Simulation summary

Experiment gives BaB2O4 (R3c) a volume of 13.70 Å³/atom (153 K, diffraction). We ran r2SCAN+rVV10 on BaB2O4 (C2/c) and found that its volume is 13.8 Å³ per atom.
As measured, Fe5Si3 (P63/mcm) has a volume of 11.58 Å³/atom (diffraction). We ran r²SCAN on Fe5Si3 (P63/mcm) and found that its volume is 11.4 Å³ per atom.
Measurements on LaPd5 (P6/mmm) find a volume of 17.97 Å³/atom (diffraction). We ran GGA-PBEsol on LaPd5 (#191) and found that its volume is 17.9 Å³ per atom.
When V2Al3C (P63/mmc) is calculated with r2SCAN+rVV10, the volume is 13.3 Å³ per atom.